DFT results

- TiSnTaS6 (R3), +1.6% biaxial strain in the (0001) plane: HSE06+D3(BJ) N(E) within ~0.2 eV of EF 0.154 states/eV per atom, strain energy Es 5.387 meV atom⁻¹, mean biaxial stress (tension positive) 2.649 GPa
- tetragonal AgCd₂InS₄ (No. 121): DFT-PBEsol effective mass of electrons 0.09 m₀
- rhombohedral Si₇Ge₂Sn₅ (No. 160), -1.6% (101̄0) biaxial strain: DFT-HSE06 theoretical Eg 0.2 eV
- MnCuCoAl (F-43m): HSE12s N(E) within ~0.2 eV of EF 0.215 states/eV per atom, spin polarization near EF 6.11 %, largest atomic spin magnetic moment 4.339 Bohr magnetons
- zinc-blende CdTe (F-43m), +1.5% shear strain between [001] and [110]: B3LYP theoretical lowest direct band-gap energy E_dir 1.728 eV [experiment: unstrained CdTe (β, F-43m): band gap = 1.44 eV (300 K)]
- CoSn4 (P4/nbm), -0.5% biaxial strain in the (001) plane: DFT-r2SCAN theoretical Eg 0.0 eV
- tetragonal Ag₄Ge (No. 125): DFT-PBEsol reflectivity at 589 nm 65.97 %, 193 nm extinction coefficient 1.539
- trigonal SeS₂ (selenium disulfide) (No. 164): DFT-HSE06 theoretical Eg 1.0 eV
- rhombohedral Bi₂RuAlO₆ (No. 166): DFT-r2SCAN V/N 12 Å3/atom
- monoclinic La₂Zr₂O₇ (lanthanum zirconate) (No. 12), (001)-plane biaxial strain: +3%, cell clamped out of plane: DFT-HSE06 theoretical lowest direct band-gap energy E_dir 5.652 eV, strain energy Es 25.30 meV atom⁻¹, mean biaxial stress (tension positive) 7.131 GPa
- rhombohedral MnAl₂TiO₆ (No. 146), (0001)-plane biaxial strain: +1%, cell clamped out of plane: r2SCAN+rVV10 (remark: not the ground state) largest atomic spin magnetic moment 4.233 Bohr magnetons, strain energy Es 3.387 meV atom⁻¹, mean biaxial stress (tension positive) 5.637 GPa
- orthorhombic FeNi₅ (No. 65): SevenNet-l3i5 (machine-learned potential) E_form -0.1 eV atom⁻¹
- La4ZnCd2HgSi4 (C2): BLYP theoretical Eg 0.0 eV
- tetragonal TiCo₈ (No. 139): mBEEF (remark: doubtful) N(E) within ~0.2 eV of EF 0.630 states/eV per atom, spin polarization near EF -60.07 %, largest atomic spin magnetic moment 1.650 Bohr magnetons
- orthorhombic Rb₃KNa₂Li₂Te₄ (No. 42): DFT-PBEsol effective mass of electrons 0.22 m₀
- tetragonal GaAl₄Sb₅ (No. 119): DFT-PBEsol elastic tensor component C13 39.89 GPa, elastic tensor component C33 80.36 GPa, elastic tensor component C44 37.12 GPa, Hill-averaged Poisson ratio 0.269, Vickers hardness predicted by an empirical model 4.421 GPa, longitudinal wave speed cL in a polycrystal 4.548 km/s
- SnPt2S3Se3 (P3m1): PET-MAD-S 1.6+D3(BJ) (machine-learned potential) (remark: without LO-TO splitting) ω_max(Γ) 340 1/cm
- monoclinic Sn₃HfSSe₇ (No. 8), -0.5% [010] uniaxial strain: GW (G₀W₀@r2SCAN) theoretical Eg 0.6 eV
- rhombohedral Cd₃Zn₂STe₄ (No. 160): DFT-r2SCAN V/N 31 Å3/atom
- AlSb (R-3m), at 4 GPa: PET-OMAD-S (machine-learned potential) V/N 21 Å3/atom [experiment: AlSb (F-43m) at ambient pressure: volume = 28.86 Å³/atom (diffraction)]
- Sr2SI2 (R-3m): mBJ effective mass of electrons 0.92 m₀
- C12H10Cl2HgN2O4 (P-1), at 1.5 GPa: PET-MAD-S 1.6+D3(BJ) (machine-learned potential) V/N 10 Å3/atom [experiment: C12H10Cl2HgN2O4 (P-1) at ambient pressure: volume = 11.63 Å³/atom (298 K, diffraction)]
- Ba2MoAgO6 (C2/m): DFT-r2SCAN E_form -2.3 eV atom⁻¹
- monoclinic Mo₂S₃ (molybdenum sesquisulfide) (No. 11): DFT-r2SCAN N(E) within ~0.2 eV of EF 0.409 states/eV per atom